Computed values

Calculations on AgHg2ScSe4 (space group I-42m) with MS2 yield a computed energy gap of 0.8 eV. Calculations on Cr₂MoN₄V (space group P3m1) with PBEsol+SOC yield a computed energy gap of 0.0 eV. Calculations on CaPtTe (space group I41md) with r2SCAN yield a computed energy gap of 0.0 eV. Calculations on MgZn3O4 (space group P3m1) (+0.75% uniaxial strain along [0001]) with mBEEF yield a computed energy gap of 1.9 eV. Experiment gives Mg0.25Zn0.75O (alloy, wurtzite, P63mc) a band gap of 3.8 eV (film, 300 K, optical absorption). With r2SCAN+D3(BJ), we obtain for MgZn5Se6 (space group Cm) a computed energy gap of 2.1 eV. Calculations on MgCdZn2O4 (space group Cmmm) (+2.25% shear strain between [010] and [001]) with DD-RSH-CAM (remark: doubtful: differences from other cells or methods may come from unequal k-meshes, smearings or other settings) yield a computed energy gap of 3.5 eV. Calculations on rutile tin(IV) oxide with WC yield a computed energy gap of 0.3 eV. When SnO2 (P42/mnm) is measured, the band gap is 3.6 eV (bulk). With rVV10, we obtain for Ti2Bi5O12 (space group C2/m) a computed energy gap of 0.0 eV. With PBEsol, we obtain for Sr4Au4As3P (space group Imm2) (-1.5% biaxial strain in the (001) plane) (remark: doubtful: the gap is so narrow that the bands may be crossed or inverted) a computed energy gap of 0.0 eV. With PBEsol, we obtain for Be₂CuInTe₄ (space group I4̄2m) a computed energy gap of 0.7 eV. Calculations on HfLaNbO₆ (space group P3̄1c) with LDA (VWN) yield a computed energy gap of 3.8 eV. With HSE06, we obtain for BeCu₂S₃SeSn (space group P1) (at 20 GPa) a computed energy gap of 2.1 eV. With LDA, we obtain for Ba₂CuNi (space group Amm2) (in the unit cell of Ba₂PtCu) a computed energy gap of 0.0 eV. With HSE06, we obtain for Y3PdZn2 (space group P-3m1) a computed energy gap of 0.0 eV. Calculations on Al₃N₂P (space group P31m) (in the unit cell of Ga₃N₂P) with r2SCANh yield a computed energy gap of 2.1 eV. Calculations on AsMg₂N₃ (space group Cmc2₁) with GW (G₀W₀@r2SCAN) yield a computed energy gap of 4.6 eV. With r2SCAN+D3(BJ), we obtain for ordered Mg₀.₂₅Cd₀.₂₅Zn₀.₅Te₀.₅Se₀.₅ (space group C2) a computed energy gap of 1.8 eV. Calculations on Ir2As2TeSe (space group P21) with GW (G₀W₀@HSE06) yield a computed energy gap of 1.5 eV. With HSE06, we obtain for Ti2Se (space group P63/mmc) (on the lattice of Hf2Se) a computed energy gap of 0.0 eV. Calculations on AlLaSSe (space group Pm) ((001) biaxial strain, ε = +0.8%) with HISS yield a computed energy gap of 1.0 eV. Calculations on Ga₂Mg₆Sr (space group P4/mmm) with HSE06 yield a computed energy gap of 0.0 eV. With HSE06, we obtain for Br₂Cl₄Rb₂Se (space group I4/mmm) a computed energy gap of 2.7 eV. With HSE06+D3(BJ), we obtain for silver monoiodide (space group Cmme) a computed energy gap of 3.1 eV. In the lab, AgI (phase not stated) shows a band gap of 2.8 eV (298 K). With HISS, we obtain for PdZn₂Zr₃ (space group P4/mmm) a computed energy gap of 0.0 eV. With HSE06, we obtain for caesium tin iodide (space group I4/mcm) a computed energy gap of 0.9 eV. Calculations on CoNiP₄W₂ (space group P3̄m1) with PBEsol+DMFT yield a computed energy gap of 0.0 eV. Calculations on Cs₂F₅Zn (space group P4/mmm) ((001) biaxial strain, ε = -1%) with WC yield a computed energy gap of 0.0 eV. Calculations on BiEu₂Na₃S₆ (space group C2/m) with HSE06 (remark: doubtful) yield a computed energy gap of 0.9 eV. Calculations on GaTi₃Zn₂ (space group P3̄m1) (in the unit cell of Sc₃Zn₂Ga) with PBEsol+DMFT yield a computed energy gap of 0.0 eV. Calculations on AlAuTa₂ (space group I4/mmm) with HSE06 yield a computed energy gap of 0.0 eV. Calculations on Br₂CaCl₄SbTl (space group C2) with DD-r2SCANH yield a computed energy gap of 4.7 eV. With HSE12, we obtain for Ga₂Mg₂O₅ (space group R3m) a computed energy gap of 4.7 eV.